First-principles data

## ilmenite-type MnGeO3 [R-3]
r²SCAN results
average volume per atom: 10.4 Å^3/atom
measured: MnGeO3 (Pbca): volume 12.20 Å³/atom (diffraction)

## Hg5Te4Se [I-4]
r2SCAN+rVV10 results
average volume per atom: 33.5 Å^3/atom